{"compound": "Si:Ga ([Ga] = 10^20.2 cm⁻³) grown at 650 °C", "method": "VASP (PBEsol with hybrid band edges)", "remark": "in holes, at the solubility limit", "common logarithm of the doping limit per cubic centimetre": 18.63}
{"compound": "Ni3Cu2Be4Zn2", "space_group": "I4/mmm, No. 139", "method": "r2SCAN", "cell volume per atom [Å3/atom]": 10.0}
{"compound": "Si: silicon with 3 Au added and 1 Si removed, in charge state −1, structure c1772f", "method": "Our DFT code (PBEsol)", "energy relative to the initial configuration [eV]": 0.59}
{"compound": "10^18.5 cm⁻³ Nb-doped MoSe2 from growth at 1100 °C and anion share 0.7", "method": "VASP (PBEsol with hybrid band edges)", "remark": "an upper limit", "decimal logarithm of the compensation charge density in cm⁻³": 12}
{"compound": "MgO/MnO/MgO/Au(100) under 1% compressive strain", "method": "Our DFT code (r²SCAN)", "φ [eV]": 2.99, "E_ordering [meV]": -40.6, "film force per width F/w [N/m]": -1.10, "work of separation [J/m²]": 1.36}
{"compound": "TlNbOBr4", "space_group": "C2, No. 5", "system": "(100) facet", "method": "HSE06, with the vacuum from r²SCAN+rVV10", "IP (HSE06) [eV]": 7.04, "E_vac − E_CBM (HSE06, most stable face) [eV]": 5.26}
{"compound": "SiO2 with TON topology at a temperature of 310 K and a pressure of 1 bar", "system": "pure Xe", "method": "VASP (rev-vdW-DF2)", "heat of adsorption [kJ/mol]": 35.2, "diffusion barrier height [RT]": 0.934, "log10 of the zero-pressure isotherm slope (Henry constant) in mmol/(g bar)": 1.84}
{"compound": "Ba2Ru2HgAs2", "space_group": "P21/m, No. 11", "method": "r²SCAN+rVV10", "magnetic moment [μ_B/atom]": 0.00}
{"compound": "Mg2OsH6", "space_group": "Fm-3m, No. 225", "method": "the study of doping limits (r²SCAN, against HSE06's band edges)", "p-type pinning energy relative to the VBM [eV]": 1.60, "E_CBM − E_pin for n-type doping [eV]": 0.98}
{"compound": "Th2NiCu", "space_group": "Fm-3m, No. 225", "method": "r2SCAN", "theoretical density [g/cc]": 11.13, "energy relative to the most stable decomposition products [meV per atom]": 172, "cohesive energy [eV/atom]": 5.21, "density of states at the Fermi energy [per eV per atom]": 1.01}
{"compound": "Ta5Si2Sb", "space_group": "I4/mcm, No. 140", "method": "r²SCAN+rVV10", "magnetic moment [μ_B/atom]": 0.00}
{"compound": "GeClF3", "space_group": "R3m, No. 160", "system": "(11-20) facet, against: InP", "method": "band alignment (HSE06, as a correction to r²SCAN+rVV10)", "barrier height for electron injection from InP (HSE06) [eV]": 0.80, "HSE06 hole injection barrier from InP [eV]": 4.11, "minimum band offset relative to InP (HSE06) [eV]": 0.80}
{"compound": "Ca(OH)2", "space_group": "P-3m1", "method": "a hybrid's calculation of manganese's light (HSE06 ΔSCF on r²SCAN+U's structure, scaled to measurement)", "Mn²⁺ photoluminescence (PL) energy [eV]": 1.66}
{"compound": "Ru: the Ru(0001) surface with 1 C and 1 O added, structure 1f25cf", "method": "Our DFT code (PBEsol)", "energy relative to the initial configuration [eV]": -1.15}
{"compound": "ScMg3", "space_group": "P4/nmm, No. 129", "method": "r2SCAN", "formation energy from the elements [eV/atom]": -0.02}
{"compound": "CrZr6I12", "space_group": "R-3", "method": "r²SCAN+rVV10", "magnetic moment [μ_B/atom]": 0.00}
{"compound": "Os(0001) at +2% strain, 400 °C, 100 Pa", "method": "RPBE", "remark": "counted from water less hydrogen", "energy of adsorbed oxygen [eV]": -0.20}
{"compound": "ScZr2Po6", "space_group": "P-31m, No. 162", "method": "r²SCAN+rVV10", "cell volume per atom [Å3/atom]": 33.1}
{"compound": "SrBe2N2", "space_group": "P-3m1", "method": "r2SCAN", "magnetic moment [μ_B/atom]": 0.00}
{"compound": "Na3ZnAlO4", "space_group": "I222", "method": "r2SCAN", "formation energy from the elements [eV/atom]": -2.02}
{"compound": "a hole in corundum In2O3 at strains of 0% and −3%", "method": "Our DFT code (PBEsol+U)", "polaron stabilisation energy [eV]": 0.802, "hopping barrier [eV]": 0.415, "vertical (optical) detrapping energy [eV]": 2.11}
{"compound": "PoOCl2", "space_group": "P21/m", "method": "DD-r²SCANH with spin-orbit coupling", "calculated energy gap [eV]": 3.93}
{"compound": "VV⁰ in 3C-SiC with side Sn+C+C at (+0.8, −0.6, 0)% strain", "method": "Our DFT code (PBE, 216 sites)", "D_ZFS [MHz]": 751.5, "Fermi contact hyperfine coupling a of ¹³C at C1 [MHz]": 75.4, "b(¹³C) at C1 [MHz]": 9.61}
{"compound": "PbTaF7", "space_group": "C2/c, No. 15", "method": "r2SCAN", "magnetic moment [μ_B/atom]": 0.00}